First-principles data

Q: What does r2SCAN give for GaHfTaN₄ [Imma]?
A: The volume is 12 Å³ per atom.

When Li3Au (Fm-3m) is measured, the volume is 15.64 Å³/atom (diffraction).
Q: What does r2SCAN give for Li₃Au [Fm-3m]?
A: The volume is 15 Å³ per atom.

Q: What does r2SCAN give for WFe₃₉Co₂Si₁₂As₄ [Cmm2]?
A: The volume is 12 Å³ per atom.

In the lab, NbO(PO4) (P21/c) shows a volume of 14.10 Å³/atom (diffraction).
Task: estimate the r2SCAN result for monoclinic niobium oxyphosphate.
Answer: volume 14 Å³ per atom